{"compound": "Sr₂TlAsI₂", "space_group": "P6̄m2", "system": "+2.25% biaxial strain in the (0001) plane, other dimensions held", "method": "PET-MAD-S 1.6 (machine-learned potential)", "remark": "without LO-TO splitting", "maximum zone-center phonon frequency (no LO-TO splitting) [cm⁻¹]": 159}
{"compound": "ordered Li₀.₈Na₀.₂F", "space_group": "I4/mmm", "system": "+2.25% shear strain between [001] and [100]", "method": "HSE06+D3(BJ)", "calculated direct band gap [eV]": 10.23}
{"compound": "Nb₂CoNiSi₂", "space_group": "R3̄m", "method": "SevenNet-l3i5 (machine-learned potential)", "bulk elastic modulus [GPa]": 173}
{"compound": "ordered In₀.₅Ga₀.₅P₀.₅Sb₀.₅", "space_group": "Pmm2", "system": "-1.2% biaxial strain in the (100) plane", "method": "vdW-DF-cx", "elastic strain energy [meV per atom]": 2.892, "average of the two in-plane principal stresses (tension taken as positive) [GPa]": -1.421}
{"compound": "Mg4SiGe", "space_group": "P4/mmm", "system": "+3% uniaxial strain along [100], other dimensions held", "method": "PBE", "lowest Γ-point phonon frequency excluding acoustic modes (imaginary reported as negative) [cm⁻¹]": 125.6}
{"compound": "BiSbSe₂I₂", "space_group": "Pmn2₁", "method": "PBE+D3(BJ)", "effective mass of electrons [mₑ]": 0.26}
{"compound": "LiAuS", "space_group": "P6₃/mmc", "method": "r²SCAN+SOC", "calculated E_g [eV]": 0.0}
{"compound": "Ge4NH4I", "system": "sheet", "method": "revPBE", "remark": "doubtful", "valence band maximum below the vacuum level [eV]": 4.5}
{"compound": "ordered Ta₀.₅Nb₀.₅N", "space_group": "P3̄m1", "method": "PET-OMAD-S (machine-learned potential)", "G_Hill [GPa]": 179.7, "modulus of elasticity (Hill average) [GPa]": 450.5, "elastic stiffness constant C11 [GPa]": 525.9, "elastic stiffness constant C12 [GPa]": 202.6, "elastic stiffness constant C13 [GPa]": 186.4, "elastic stiffness constant C33 [GPa]": 539.2}
{"compound": "ordered Mg₀.₂₅Hg₀.₃₇₅Zn₀.₃₇₅S", "space_group": "P3m1", "system": "+2% biaxial strain in the (0001) plane, other dimensions held", "method": "PBE", "elastic strain energy [meV per atom]": 6.637, "average of the two in-plane principal stresses (tension taken as positive) [GPa]": 2.307}
{"compound": "NiFe", "space_group": "R3̄m", "method": "revTPSS", "density of electronic states g(E) within roughly 0.2 eV on either side of the Fermi level [states/eV per atom]": 0.827, "average electron speed at the Fermi level [10⁵ m/s]": 3.697, "spin polarization near the Fermi level [%]": -59.60, "maximum spin magnetic moment on a single atom [Bohr magnetons]": 2.507, "lab value": "NiFe (alloy, Fm-3m): ordered moment = 2.6 μB (for Fe, neutron diffuse scattering)"}
{"compound": "In₃P₂As", "space_group": "P3m1", "method": "PBE", "calculated E_g [eV]": 0.2}
{"compound": "PdNi3Sn2Si2", "space_group": "Pm", "system": "-1% biaxial strain in the (001) plane", "method": "WC", "density of electronic states g(E) within roughly 0.2 eV on either side of the Fermi level [states/eV per atom]": 0.482, "elastic strain energy [meV per atom]": 1.533, "average of the two in-plane principal stresses (tension taken as positive) [GPa]": -1.352}
{"compound": "Mg3S2Se", "space_group": "P3m1", "system": "at 3 GPa", "method": "PBEsol", "G_Hill [GPa]": 14.95, "modulus of elasticity (Hill average) [GPa]": 41.71, "elastic stiffness constant C11 [GPa]": 93.29, "elastic stiffness constant C12 [GPa]": 55.92, "elastic stiffness constant C13 [GPa]": 50.08}
{"compound": "Rb₂CaH₄", "space_group": "I4/mmm", "system": "-3% biaxial strain in the (110) plane", "method": "mBJ", "calculated E_g [eV]": 5.3}
{"compound": "chalcopyrite ZnGeAs2", "space_group": "I-42d", "method": "BLYP", "lowest Γ-point phonon frequency excluding acoustic modes (imaginary reported as negative) [cm⁻¹]": 69.95}
{"compound": "AgAuSn", "space_group": "I4mm", "method": "PBE", "remark": "doubtful", "average electron speed at the Fermi level [10⁵ m/s]": 10.81}
{"compound": "Cu₂SnP₂Cl₂", "space_group": "Fmm2", "method": "PBE+D3(BJ)", "calculated density [g/cm³]": 4.364, "mean nearest-neighbor separation [Å]": 2.334, "a-axis length [Å]": 6.111, "unit cell dimension b [Å]": 7.870, "c-axis length [Å]": 11.98, "mean distance d_avg of the 4 nearest atoms from the Sn site [Å]": 2.717}
{"compound": "CaPbF4", "space_group": "P4/mmm", "method": "LDA", "effective mass of electrons [mₑ]": 0.82}
{"compound": "PrAlGe", "space_group": "I4₁md", "method": "LDA", "volume [Å3/atom]": 21, "lab value": "volume = 22.07 Å³/atom (diffraction)"}
{"compound": "HfVO4", "space_group": "P-4m2", "method": "PBE", "remark": "doubtful: it includes the strain energy of another functional's geometry", "heat of formation [eV atom⁻¹]": -2.8}
{"compound": "Cs₂SnCl₃I₃", "space_group": "R3m", "method": "PBE", "hole effective mass m_h* harmonically averaged over directions [mₑ]": 0.771}
{"compound": "ordered AlP₀.₂₅As₀.₇₅", "space_group": "Pmm2", "system": "on the lattice of Ga4PAs3", "method": "PET-MAD-S 1.6 (machine-learned potential)", "bulk elastic modulus [GPa]": 72}
{"compound": "ordered InP₀.₅As₀.₅", "space_group": "P3m1", "system": "-0.5% uniaxial strain along [0001]", "method": "PET-OMat-S (machine-learned potential)", "lowest Γ-point phonon frequency excluding acoustic modes (imaginary reported as negative) [cm⁻¹]": 45.15}